Computed values

Compound & Symmetry & Case & Theory & Remark & Result & observed \\
\hline
Mn2FeAl3 & P4/mmm & - & PBEsol & - & a-axis lattice constant 2.844 angstrom; unit cell dimension c 9.023 angstrom; density 5.612 g/cm^3; average nearest-neighbor distance 2.487 angstrom & - \\
BaZrPbO$_5$ & C2/c, No. 15 & -0.5% equibiaxial strain in (100) & HSE06 & - & a-axis lattice constant 7.386 angstrom; unit-cell parameter b 9.951 angstrom; unit cell dimension c 7.834 angstrom; density 6.449 g/cm^3; average nearest-neighbor distance 2.116 angstrom; smallest first-neighbour distance of lead 2.042 angstrom & - \\
VMo$_8$ & I4/mmm, No. 139 & +0.8% equibiaxial strain in (001) & r2SCAN & - & a-axis lattice constant 9.468 angstrom; unit cell dimension c 3.117 angstrom; density 9.728 g/cm^3; average nearest-neighbor distance 2.711 angstrom; smallest first-neighbour distance of vanadium 2.709 angstrom; longest V–neighbour distance in the first coordination sphere 2.709 angstrom & - \\
Li$_8$Ge & I4/mmm, No. 139 & - & PBEsol & - & a-axis lattice constant 8.469 angstrom; unit cell dimension c 4.428 angstrom; density 1.340 g/cm^3 & - \\
TiZr$_2$C$_2$ & Immm, No. 71 & - & r2SCAN & - & a-axis lattice constant 3.224 angstrom; unit-cell parameter b 4.708 angstrom; unit cell dimension c 9.511 angstrom; density 5.850 g/cm^3; average nearest-neighbor distance 2.227 angstrom; smallest first-neighbour distance of titanium 2.215 angstrom & - \\
C$_4$H$_5$BrClN$_3$ & P$\bar{1}$, No. 2 & +4.5% equibiaxial strain in (001) & HSE06+D3 & - & a-axis lattice constant 6.131 angstrom; unit-cell parameter b 7.645 angstrom; unit cell dimension c 8.107 angstrom; density 1.954 g/cm^3; average nearest-neighbor distance 1.236 angstrom; smallest first-neighbour distance of bromine 1.869 angstrom & - \\
Y3AgPd2Si2Ge & Amm2 & - & r2SCAN & - & a-axis lattice constant 4.148 angstrom; unit-cell parameter b 11.91 angstrom; unit cell dimension c 7.052 angstrom; density 6.827 g/cm^3; average nearest-neighbor distance 2.713 angstrom; smallest first-neighbour distance of silver 2.731 angstrom & - \\
KH$_2$PO$_3$S & Cm, No. 8 & +2% equibiaxial strain in (001) & PBEsol & - & a-axis lattice constant 6.620 angstrom; unit-cell parameter b 6.380 angstrom; unit cell dimension c 5.866 angstrom; density 2.167 g/cm^3; average nearest-neighbor distance 1.507 angstrom; smallest first-neighbour distance of hydrogen 1.051 angstrom & KH2PO3S (Cm): a = 6.549, b = 6.317, c = 5.894 Å (293 K, X-ray diffraction, on the paper's own axes) \\
ZnY2Pd3 & P4/mmm & +2% biaxial strain in the (001) plane & r2SCAN & doubtful: the k-mesh, or the interpolation on it, may be too coarse & a-axis lattice constant 3.502 angstrom; unit cell dimension c 9.500 angstrom; average nearest-neighbor distance 2.863 angstrom; smallest first-neighbour distance of palladium 2.682 angstrom; longest Pd–neighbour distance in the first coordination sphere 3.024 angstrom; lattice strain perpendicular to the (001) planes -1.575 % & - \\
Ag$_2$InSbSe$_4$ & I$\bar{4}$m2, No. 119 & - & r2SCAN & - & a-axis lattice constant 5.656 angstrom; unit cell dimension c 11.55 angstrom; density 6.908 g/cm^3; average nearest-neighbor distance 2.814 angstrom; smallest first-neighbour distance of silver 2.828 angstrom; longest Ag–neighbour distance in the first coordination sphere 2.984 angstrom & - \\
C$_{20}$H$_{14}$N$_4$ & P$\bar{1}$, No. 2 & - & HSE06+D3 & - & a-axis lattice constant 5.654 angstrom; unit-cell parameter b 8.073 angstrom; unit cell dimension c 8.595 angstrom; density 1.370 g/cm^3; average nearest-neighbor distance 1.158 angstrom; smallest first-neighbour distance of carbon 1.078 angstrom & - \\
Co$_2$Pd$_6$Ni & Fmmm, No. 69 & +1.5% equibiaxial strain in (001) & r2SCAN & - & a-axis lattice constant 3.894 angstrom; unit-cell parameter b 11.40 angstrom; unit cell dimension c 11.31 angstrom; density 10.78 g/cm^3; average nearest-neighbor distance 2.604 angstrom; smallest first-neighbour distance of palladium 2.599 angstrom & - \\
MnPd2Ga & Fm-3m & - & PBEsol & - & a-axis lattice constant 6.104 angstrom; density 9.858 g/cm^3; average nearest-neighbor distance 2.643 angstrom & a = 6.164 Å (130 K, powder X-ray diffraction) \\
Ta$_7$Mo & R$\bar{3}$m, No. 166 & - & r2SCAN & - & a-axis lattice constant 4.637 angstrom; unit cell dimension c 22.87 angstrom; density 15.94 g/cm^3; average nearest-neighbor distance 2.813 angstrom & - \\
CsAuO & I4/mmm, No. 139 & - & HSE06 & - & a-axis lattice constant 10.31 angstrom; unit cell dimension c 6.237 angstrom; density 6.932 g/cm^3; average nearest-neighbor distance 2.371 angstrom & a = 10.16, c = 6.17 Å (diffraction); CsAuO (tetragonal, KAgO type, I-4): density = 7.21 g/cm³ (X-ray) \\
Pt$_5$S$_8$Se$_2$ & P$\bar{3}$m1, No. 164 & under 1.5 GPa & HSE06+D3 & - & a-axis lattice constant 3.567 angstrom; unit cell dimension c 24.45 angstrom; density 8.564 g/cm^3; average nearest-neighbor distance 2.392 angstrom; smallest first-neighbour distance of platinum 2.374 angstrom; longest Pt–neighbour distance in the first coordination sphere 2.464 angstrom & - \\
Nb3Si5C8 & P3m1 & - & r2SCAN & - & a-axis lattice constant 3.183 angstrom; unit cell dimension c 21.60 angstrom; density 4.516 g/cm^3; average nearest-neighbor distance 1.937 angstrom; smallest first-neighbour distance of niobium 2.029 angstrom; longest Nb–neighbour distance in the first coordination sphere 2.213 angstrom & - \\
TaNb$_2$P$_3$ & Immm, No. 71 & under 3 GPa & r2SCAN & - & a-axis lattice constant 3.562 angstrom; unit-cell parameter b 5.019 angstrom; unit cell dimension c 10.72 angstrom; density 7.963 g/cm^3; average nearest-neighbor distance 2.480 angstrom; P-site bond length averaged over the 6 nearest neighbours 2.520 angstrom & - \\
InAl3N2As2 & Cm & at 6 GPa & r2SCAN & - & a-axis lattice constant 12.48 angstrom; unit-cell parameter b 3.677 angstrom; unit cell dimension c 6.169 angstrom; density 4.813 g/cm^3; average nearest-neighbor distance 2.039 angstrom; smallest first-neighbour distance of indium 2.174 angstrom & - \\
Sc$_3$As$_2$Se & P$\bar{3}$m1, No. 164 & uniaxially strained by +0.5% along [11$\bar{2}$0] & r2SCAN & - & a-axis lattice constant 3.877 angstrom; unit cell dimension c 9.493 angstrom; density 4.872 g/cm^3; average nearest-neighbor distance 2.708 angstrom; smallest first-neighbour distance of scandium 2.676 angstrom; longest Sc–neighbour distance in the first coordination sphere 2.817 angstrom & - \\
Cu$_2$NI & P$\bar{6}$m2, No. 187 & - & PBEsol & - & a-axis lattice constant 3.819 angstrom; unit cell dimension c 16.87 angstrom; density 6.265 g/cm^3; average nearest-neighbor distance 2.071 angstrom & - \\
monoclinic CaGe$_2$O$_5$ & - & under 8 GPa & r2SCAN & - & a-axis lattice constant 6.388 angstrom; unit-cell parameter b 8.703 angstrom; unit cell dimension c 6.753 angstrom; density 5.068 g/cm^3; average nearest-neighbor distance 1.823 angstrom; smallest first-neighbour distance of calcium 2.273 angstrom & CaGe2O5 (phase not stated) at ambient pressure: density = 4.86 g/cm³ \\
Se$_3$Te$_2$ & Cc, No. 9 & +1.2% equibiaxial strain in (001) & rev-vdW-DF2 & - & a-axis lattice constant 8.849 angstrom; unit-cell parameter b 13.87 angstrom; unit cell dimension c 6.522 angstrom; density 4.620 g/cm^3; average nearest-neighbor distance 2.523 angstrom; smallest first-neighbour distance of selenium 2.455 angstrom & - \\
Sr$_2$GeO$_2$Te$_2$ & C2/m, No. 12 & under 3 GPa & HSE06 & - & a-axis lattice constant 11.82 angstrom; unit-cell parameter b 4.024 angstrom; unit cell dimension c 7.563 angstrom; density 5.803 g/cm^3; average nearest-neighbor distance 2.291 angstrom; smallest first-neighbour distance of strontium 2.467 angstrom & - \\